Computed values

* LuBi2O4Cl in P4/mmm: GGA-PBEsol (remark: without LO-TO splitting) highest zone-center phonon frequency 543 cm⁻¹
* hexagonal InGaO3, +1.6% [0001] uniaxial strain, lateral dimensions fixed: GGA-PBEsol (remark: without LO-TO splitting) highest zone-center phonon frequency 622 cm⁻¹
* LiAsF6 in R-3: GGA-PBEsol (remark: without LO-TO splitting) highest zone-center phonon frequency 665 cm⁻¹ [measured: highest zone-centre phonon = 712 cm⁻¹ (powder, infrared absorption)]
* TaIr2Al in P4/mmm: GGA-PBEsol (remark: without LO-TO splitting) highest zone-center phonon frequency 359 cm⁻¹
* NaPb3 in Pm-3m: GGA-PBEsol (remark: without LO-TO splitting) highest zone-center phonon frequency 145 cm⁻¹
* chalcopyrite CuAlTe2: PET-OMAD-S (machine-learned potential) (remark: without LO-TO splitting) highest zone-center phonon frequency 311 cm⁻¹
* cristobalite-like BPO4: GGA-PBEsol (remark: without LO-TO splitting) highest zone-center phonon frequency 1098 cm⁻¹
* In2AlP3 in I-4m2: GGA-PBEsol (remark: without LO-TO splitting) highest zone-center phonon frequency 405 cm⁻¹
* MgZnTe2 in P-4m2, (001) in-plane biaxial strain of +1%: GGA-PBEsol (remark: without LO-TO splitting) highest zone-center phonon frequency 269 cm⁻¹
* Ru2Ge3 in I4/mmm: MACE-MPA-0 (machine-learned potential) (remark: without LO-TO splitting) highest zone-center phonon frequency 219 cm⁻¹
* HfVCSi in P4/mmm, cell parameters taken from HfZrCSi: PET-OMat-S (machine-learned potential) (remark: without LO-TO splitting) highest zone-center phonon frequency 439 cm⁻¹
* wurtzite CdS in P63mc, at 2 GPa: GGA-PBEsol (remark: without LO-TO splitting) highest zone-center phonon frequency 309 cm⁻¹ [measured: CdS (F-43m): highest zone-centre phonon = 246 cm⁻¹ (film, 4.1 nm, 100 K, in situ resonant Raman)]
* CaZn2Sb2 in P-3m1, at a pressure of 3 GPa: GGA-PBEsol (remark: without LO-TO splitting) highest zone-center phonon frequency 200 cm⁻¹
* GaBP2 in P-4m2: PET-OMAD-S (machine-learned potential) (remark: without LO-TO splitting) highest zone-center phonon frequency 661 cm⁻¹
* In2PSb in P-4m2: GGA-PBEsol (remark: without LO-TO splitting) highest zone-center phonon frequency 278 cm⁻¹
* HfWSi in P3m1: r²SCAN (remark: without LO-TO splitting) highest zone-center phonon frequency 434 cm⁻¹
* PbSb2O6 in P-31m, at 6 GPa: GGA-PBEsol (remark: without LO-TO splitting) highest zone-center phonon frequency 664 cm⁻¹
* TiAlN2 in P4/mmm: DFT-LDA (remark: without LO-TO splitting) highest zone-center phonon frequency 616 cm⁻¹
* diamond cubic Sn, (001) in-plane biaxial strain of -0.5%: GFN1-xTB (tight binding) (remark: without LO-TO splitting) highest zone-center phonon frequency 216 cm⁻¹ [measured: Sn (diamond cubic (alpha-Sn), Fd-3m): highest zone-centre phonon = 198 cm⁻¹ (film, 300 K, Raman spectroscopy)]
* TaNbN2 in P-6m2: GGA-PBEsol (remark: without LO-TO splitting) highest zone-center phonon frequency 617 cm⁻¹
* MoP in P-6m2, -1% uniaxial strain along [11-20]: GGA-PBEsol (remark: without LO-TO splitting) highest zone-center phonon frequency 415 cm⁻¹ [measured: unstrained MoP (P-6m2): highest zone-centre phonon = 409 cm⁻¹ (single crystal, Raman at room temperature)]
* BeZnSe2 in R3m: GGA-PBEsol (remark: without LO-TO splitting) highest zone-center phonon frequency 514 cm⁻¹
* Nb3MoN4 in P-6m2: r²SCAN (remark: without LO-TO splitting) highest zone-center phonon frequency 663 cm⁻¹
* Ru3Rh in P-6m2: MACE-MPA-0 (machine-learned potential) (remark: without LO-TO splitting) highest zone-center phonon frequency 228 cm⁻¹
* antifluorite Li2S in Fm-3m: GGA-PBEsol (remark: without LO-TO splitting) highest zone-center phonon frequency 388 cm⁻¹ [measured: highest zone-centre phonon = 373 cm⁻¹ (powder, Raman spectroscopy)]
* AgGa in P-6m2: PET-MAD-S 1.6 (machine-learned potential) (remark: without LO-TO splitting) highest zone-center phonon frequency 150 cm⁻¹
* NbRuSi2 in I-4m2: PET-OMat-S (machine-learned potential) (remark: without LO-TO splitting) highest zone-center phonon frequency 366 cm⁻¹
* Heusler HfCu2Al in Fm-3m: PET-OMAD-S (machine-learned potential) (remark: without LO-TO splitting) highest zone-center phonon frequency 253 cm⁻¹
* InBP2 in P3m1, cell parameters taken from GaBP2: GGA-PBEsol (remark: without LO-TO splitting) highest zone-center phonon frequency 797 cm⁻¹
* PtCu3 in Pm-3m, ε_biax = +1.5% in the (111) plane, all other strains zero: SevenNet-l3i5 (machine-learned potential) (remark: without LO-TO splitting) highest zone-center phonon frequency 208 cm⁻¹
* wurtzite MgSe in P63mc: GGA-PBEsol (remark: without LO-TO splitting) highest zone-center phonon frequency 289 cm⁻¹
* InAl2PAs2 in I-4m2, -0.75% biaxial strain in the (001) plane: GGA-PBEsol (remark: without LO-TO splitting) highest zone-center phonon frequency 402 cm⁻¹